Compound; Symmetry; System; Theory; Remark; Result; observed
MnAsTe2; P-3m1; periodic 3/3 multilayer; r2SCAN; doubtful: it includes the strain energy of another functional's geometry; heat of formation -0.11 eV atom⁻¹; -
PdAu; R-3m; periodic 4/4 multilayer; r2SCAN-L; -; calculated bandgap 0.00 eV; -
NbNiPt; Pmmm; periodic 1/1 multilayer; r2SCAN; -; volume 14.4 Å³ per atom; -
TaNbMn2Fe2; Pmma; 2 + 2 superlattice; r2SCAN; -; volume 12.7 Å³ per atom; -
SnPbTe2; P-3m1; 1 + 1 superlattice; TASK; -; calculated bandgap 0.25 eV; -
BaLa2Co; R3m; -; HSE06; -; DOS within ~0.4 eV of EF 0.837 states/eV per atom; -
ordered Hf2CTe0.5Se0.5; R3m; periodic 1/1 multilayer; MACE-MPA-0 (machine-learned potential); -; bulk modulus B0 167 GPa; -
LaYFe2C4; P1; periodic 2/2 multilayer; HSE06; -; "DOS within ~0.4 eV of EF 0.224 states/eV per atom; near-EF spin polarization -19.86 %; largest single-site spin moment (m_max) 1.952 Bohr magnetons"; -
GeSe2; I-42d; -; MACE-MPA-0+D3(BJ) (machine-learned potential); -; heat of formation -0.27 eV atom⁻¹; GeSe2 (P21/c): formation enthalpy = -102 kJ/mol (by combustion calorimetry in fluorine)
BaSrCaMgCd2Sb2As2; Cm; 1 + 1 superlattice; PBEsol; -; heat of formation -0.79 eV atom⁻¹; -
HgRu2P; Cmcm; -; BEEF-vdW; -; DOS within ~0.4 eV of EF 0.704 states/eV per atom; -
YLu; P-3m1; periodic 2/2 multilayer; PBEsol; -; heat of formation 0.01 eV atom⁻¹; -
PrFeGe3; I4mm; -; r2SCAN; doubtful: it includes the strain energy of another functional's geometry; heat of formation -0.46 eV atom⁻¹; -
Ag2SiSTe2; Cmc21; -; PBEsol; -; calculated bandgap 0.34 eV; -
ZnSnO3; -; 2D sheet, parallel-stacked bilayer with O directly above non-interfacial O; rev-vdW-DF2; doubtful; electron work function 5.78 eV; -
LaPtGe2; Cmcm; -; PBEsol; -; volume 20.7 Å³ per atom; -